{"formula": "Ba2AgB2O6", "sg": "#12", "case": "C-for-B substitution, sublattice concentration 1/6", "xc": "r2SCAN", "lattice constant a [Å]": 10.47, "lattice constant b [Å]": 5.197, "lattice constant c [Å]": 6.447, "mean distance from the doped site to its 3 nearest neighbours [Å]": 1.289, "change in volume per atom [%]": 0.552}
{"formula": "Y5IrZn4", "sg": "#123", "xc": "PBEsol", "volume [Å³/atom]": 21}
{"formula": "La4CoSb2", "sg": "Cmmm", "xc": "PBEsol", "transverse speed of sound in a polycrystal [km/s]": 1.820, "elastic Debye temperature [K]": 198.8}
{"formula": "BaCu2Ga5", "sg": "#71", "case": "Ni-for-Cu substitution, sublattice concentration 1/8", "xc": "LDA", "density of states within about 0.4 eV of the Fermi level [states/eV per atom]": 0.333}
{"formula": "CdAlSbSe", "sg": "R3m", "case": "Sn substituting for Sb, 1 in 16", "xc": "LDA", "remark": "doubtful: it includes the strain energy of another functional's geometry", "substitution energy [eV]": 1.3}
{"formula": "GdOs2Si2", "sg": "#139", "case": "Ru-for-Os substitution, sublattice concentration 1/10", "xc": "PBEsol", "lattice constant a [Å]": 4.131, "lattice constant c [Å]": 9.692, "mean distance from the doped site to its 4 nearest neighbours [Å]": 2.368, "change in volume per atom [%]": -0.075}
{"formula": "CaLaPdAu", "sg": "F-43m", "case": "(110) surface, 5.1 Å film", "xc": "r2SCAN", "density of states within about 0.2 eV of the Fermi level [states/eV per atom]": 0.773}
{"formula": "La2YSc(11-20) slab", "sg": "#160", "case": "film thickness 3.5 Å", "xc": "r2SCAN", "surface energy [J/m2]": 1.0}
{"formula": "Ag9Cu9Al16In2", "sg": "#8", "case": "pair arrangement: intermediate", "xc": "r²SCAN+rVV10", "density of states within about 0.4 eV of the Fermi level [states/eV per atom]": 0.283}
{"formula": "Cu2CrGaO4", "sg": "#12", "case": "Zn-for-Cu substitution, sublattice concentration 1/8", "xc": "HSEsol", "computed widest gap near the Fermi level [eV]": 1.693, "computed gap between filled and empty levels [eV]": 0.781, "net spin moment of the cell [μB]": 1, "largest spin moment on one atom [μB]": 2.592, "experiment": "CuGa0.5Cr0.5O2 (alloy, rhombohedral delafossite, R-3m): optical gap 3.2 eV (film, 10 K, UV-Vis transmittance)"}
{"formula": "Ta3PdPt2", "sg": "P4/mmm", "xc": "LDA (VWN)", "density of states within about 0.4 eV of the Fermi level [states/eV per atom]": 0.635}
{"formula": "SrHOCl", "sg": "P63mc", "case": "(11-20) surface, 6.2 Å film", "xc": "SevenNet-0 (machine-learned potential)", "surface energy [J/m2]": 0.4}
{"formula": "ordered Cd0.25Hg0.25Zn0.5S", "sg": "#6", "case": "neutral Cd-on-Zn antisite defect (site 2 of 2), 32-site supercell, all Δμ = 0 relative to the elemental phases", "xc": "HSE06", "formation energy [eV]": 0.3}
{"formula": "HfTa5N6", "sg": "P-3m1", "case": "P substituting for N (site 3 of 3), 1 in 24", "xc": "HISS", "density of states within about 0.4 eV of the Fermi level [states/eV per atom]": 0.213}
{"formula": "Ag3Al7", "case": "slab cut parallel to the (110) plane, around 12 Å thick, {551} surface in the parent cubic setting, substitutional In on the outermost Al sites", "xc": "r2SCAN", "work function [eV]": 4.0}
{"formula": "rock-salt BaO", "sg": "#225", "case": "Si-for-O substitution, 6.25% Si substitution", "xc": "HSE06", "computed widest gap near the Fermi level [eV]": 0.999, "computed gap between filled and empty levels [eV]": 0.000, "net spin moment of the cell [μB]": 2, "largest spin moment on one atom [μB]": 0.482, "experiment": "undoped BaO (Fm-3m): band gap 3.9 eV"}